Simulation summary

* Rb2TeBr2Cl2I2 [C2/m], -1.5% uniaxial strain along [010]: HSE06 hybrid DFT average volume per atom 39.2 Å3/atom
* Ge2Si [I4/mmm], started as MoSi2 type: PET-MAD-S 1.6 (machine-learned potential) E_f 0.62 eV per atom
* Sc2Ru4GaIn [P4/mmm]: r2SCAN meta-GGA average volume per atom 15.7 Å3/atom
* ordered MgZr0.5Ti0.5Pt2Bi2 [I-4]: SevenNet-l3i5 (machine-learned potential) (remark: without LO-TO splitting) highest-frequency Γ mode without LO–TO splitting 200 cm⁻¹
* LaCdGa2Al4 [P4/mmm]: MACE-MPA-0 (machine-learned potential) (remark: doubtful: it relaxed to a cell whose proportions differ from the given one's by over 8%) shear modulus (VRH average) 23.23 GPa, modulus of elasticity (Hill average) 62.67 GPa, elastic tensor component C11 100.9 GPa, elastic tensor component C12 39.43 GPa, elastic tensor component C13 65.33 GPa, elastic tensor component C33 79.98 GPa
* Cu2ZnCl4 [I-42m]: DFT (PBEsol) E_f -0.75 eV per atom
* Ag3NO3Se [R3c], uniaxial strain ∥ [1-100]: +1%: r2SCAN meta-GGA strain averaged over the two transverse directions -0.406 %
* Co4NiCu5 [Cm], +1.2% (100) biaxial strain: EAM (force field) average volume per atom 11.7 Å3/atom
* RhRu6 [R-3m]: PET-OMAD-S (machine-learned potential) elastic tensor component C44 184.4 GPa, Voigt-Reuss-Hill Poisson ratio ν_VRH 0.238, polycrystalline longitudinal sound velocity 6.820 km/s, transverse wave speed c_T in a polycrystalline solid 3.997 km/s, elastic-constant Debye temperature T_D 555.7 K
* CuSiP2 [I-42d]: SG4 average volume per atom 17.4 Å3/atom
* U3O8 [Cmmm], +2.25% (010) biaxial strain: DFT (PBEsol) longest U–X distance (X = first-shell neighbor) 2.322 Å, relative change in the (010) interplanar spacing -1.182 %
* KInAs [C2/m]: DFT (PBEsol) (remark: without LO-TO splitting) highest-frequency Γ mode without LO–TO splitting 191 cm⁻¹
* Hf3Zr2CrN6 [P2/m], +2% axial strain along [100] at fixed cross-section: DFT (PBEsol) magnetic moment 0.16 μ_B/atom
* Nb3W4Mo [P4/mmm], uniaxial strain ∥ [110]: -1%: DFT (PBEsol) average volume per atom 16.2 Å3/atom
* ordered BaSi1.5Ge0.5 [Imm2]: MS-B86bl computed band gap E_g 0.00 eV
* TaW2Pb [Ama2]: r2SCAN meta-GGA DOS near E_F (about ±0.2 eV) 0.460 states/eV per atom
* Sr2Y2O2S3 [C2/m], on the lattice of Sr2Bi2O2S3: EV93 (remark: doubtful) electron band mass 0.78 mₑ
* In2O2ClBr [Pmm2]: MACE-MPA-0+D3(BJ) (machine-learned potential) E_f -1.57 eV per atom
* CdHgZn2S4 [I-42m]: r2SCAN meta-GGA unit cell dimension a 5.601 Å, c lattice constant 11.47 Å, mass per unit volume 5.279 g cm⁻³, mean distance to the closest neighbouring atom 2.401 Å
* ordered CsTe0.75Se0.25 [Pm]: r2SCAN meta-GGA E_f -1.09 eV per atom
* 6H-Ba4Ta2O9 [P63/m], uniaxial strain ∥ [1-100]: -1.2%: r2SCAN meta-GGA elastic strain energy 0.877 meV atom⁻¹, uniaxial stress (tension positive) -1.194 GPa
* CaAl2Bi2 [P63/mmc], on the lattice of CaIn2Bi2: r2SCAN meta-GGA bulk modulus B_0 24 GPa
* Fe4Ge [I4/m], spins up-up-down: HSE06 hybrid DFT computed band gap E_g 0.00 eV
* C6H11AuCl2S3 [P212121], +2% uniaxial strain along [001]: HSE06+D3 average volume per atom 12.7 Å3/atom [experiment: unstrained C6H11AuCl2S3 (P212121): volume 12.47 Å³/atom (173 K, diffraction)]